DFT results

crystal	symmetry	system	method	remark	result	observed
PbLa2TiO6	R-3	-	DFT (PBE)	-	unit-cell parameter a 6.129 angstrom; c lattice constant 14.19 angstrom; density ρ 6.786 g cm⁻³; mean NN distance 2.125 angstrom; minimum distance from La to its nearest neighbors 2.372 angstrom; longest La–neighbour distance in the first coordination sphere 2.581 angstrom	-
cubic CdK6Cl8	Fm-3m	-	PET-MAD-S 1.6 (machine-learned potential)	-	atomic volume 32 Å³/atom	-
rhombohedral ZnPb3Se4	R-3m	-	DFT (PBE)	-	unit-cell parameter a 4.237 angstrom; c lattice constant 41.88 angstrom; density ρ 7.673 g cm⁻³; mean NN distance 2.969 angstrom	-
orthorhombic Zr2PbCaO6	Pmm2	-	DFT (PBE)	doubtful	electron effective mass m* 0.90 m₀	-
WC-type MoN	P-6m2	-3% biaxial strain in the (10-10) plane	SevenNet-0 (machine-learned potential)	without LO-TO splitting	ω_max(Γ) 430 cm⁻¹	-
Bi2Te3-type In2Te3	-	-	PBE+D3(BJ)	-	N(E) within ~0.2 eV of E_F 0.272 states/eV per atom	-
orthorhombic CrCoF4	Cmmm	-	DFT (PBE)	-	formation energy -2.0 eV atom⁻¹	-
orthorhombic CoVSi	Pnma	-2% biaxial strain in the (100) plane	DFT (PBE)	-	unit-cell parameter a 6.075 angstrom; b-axis lattice constant 3.491 angstrom; c lattice constant 6.703 angstrom; density ρ 6.446 g cm⁻³; mean NN distance 2.312 angstrom; minimum distance from Co to its nearest neighbors 2.218 angstrom	CoVSi (Pnma): a = 5.954, b = 3.596, c = 6.856 Å (293 K, diffraction, on the paper's own axes)
wurtzite MgSe	-	+4.5% biaxial strain in the (11-20) plane	DFT (PBEsol)	-	strain energy per atom 22.16 meV atom⁻¹; average of the two in-plane principal stresses (tension taken as positive) 3.198 GPa	-
PbSn3S2Se2	-	atomically thin sheet, +0.75% biaxial strain in its plane	DFT (PBEsol)	-	strain energy per atom 0.887 meV atom⁻¹; mean in-plane stress (σ_xx + σ_yy)/2 (negative in compression) 0.446 N/m	-
orthorhombic AlGaAsSb	Pmm2	-1.5% uniaxial strain along [100]	PET-OMat-S+D3(BJ) (machine-learned potential)	-	strain energy per atom 1.714 meV atom⁻¹; σ_uniaxial (tensile > 0) -1.413 GPa	-
trigonal Zn2CdMgS4	P3m1	-3% uniaxial strain along [0001]	PBE0@PBE	-	theoretical band gap E_g 3.6 eV	-
cubic perovskite SrCoO3	Pm-3m	-	RPBE	-	magnetic moment per atom 0.5 μB per atom	saturation moment per atom = 0.5 μB (cubic perovskite)
Ge3Si	R3m	-	GFN1-xTB (tight binding)	-	softest optical mode frequency at q = 0 (negative if unstable) 56.98 cm⁻¹	-
tetragonal In2Ba	P4/nmm	-1.5% uniaxial strain along [110]	PBE+D3	-	strain energy per atom 0.778 meV atom⁻¹	-
orthorhombic Ti2HfN3	Immm	-	DFT (PBE)	-	formation energy -1.7 eV atom⁻¹	-